Computed values

| Compound | Space group | Case | Functional | Remark | Result | expt. |
|---|---|---|---|---|---|---|
| Y3Ru2Au | P4/mmm | - | r2SCAN | - | B_0 108 GPa | - |
| Sc3Mg2Tc | P-3m1 | - | r2SCAN+rVV10 | - | mean atomic volume 20.1 Å³ per atom | - |
| Ge3Te2Se | P-3m1 | - | r2SCAN | - | net magnetic moment μ 0.00 μ_B/atom | - |
| CsBi5S8 | C2/m | - | the study of doping limits (r2SCAN, against HSE06's band edges) | - | upper limit of the Fermi level under n-type doping, measured down from the CBM 0.41 eV | - |
| MgCuSn | F-43m | - | r2SCAN | - | formation energy per atom -0.19 eV per atom | - |
| W3GaAl3Ge2 | C2 | - | r2SCAN | - | formation energy per atom -0.07 eV per atom | - |
| InSnTe | R-3m | - | r2SCAN+rVV10 | - | D_calc 5.58 g cm⁻³; signed distance to the hull of all other phases (positive above) 16 meV per atom; cohesive energy 3.15 eV per atom | - |
| Li2HgSiO4 | I-42m | - | r2SCAN+rVV10 | - | calculated bandgap energy 1.67 eV | - |
| Sb2O2S | Pnnm | - | HSE06 | - | calculated bandgap energy 1.26 eV | - |
| Al5As3Se3 | Pmm2 | neutral Al vacancy, Al-rich regime | r2SCAN | - | defect formation energy 4.12 eV | - |
| Li6UPd12 | R-3 | - | r2SCAN | the magnetic order is undecided | site magnetic moment (max.) 1.15 μ_B; saturation magnetization 0.00 T; unsigned degree of spin polarisation at E_F 0.00 %; energy gain of the FM state over the most stable alternative spin configuration -3 meV per magnetic atom | - |
| CuHg2BS4 | I-4 | - | HSE06 | - | calculated smallest direct band-gap energy E_g,dir 1.29 eV; calculated band gap including spin-orbit coupling 1.30 eV | - |
| CaMgSi | Pnma | - | r2SCAN | - | mean atomic volume 22.8 Å³ per atom | volume = 22.68 Å³/atom (100 K, diffraction) |
| Zr2Ga | I4/mcm | - | r2SCAN | - | D_calc 6.86 g cm⁻³; cohesive energy 5.27 eV per atom; DOS at the Fermi level 0.849 per eV per atom | - |
| MgB2C2 | Ibam | - | r2SCAN | - | mean atomic volume 9.1 Å³ per atom | - |
| Ta2CuGa3 | P63/mmc | - | r2SCAN | - | net magnetic moment μ 0.00 μ_B/atom | - |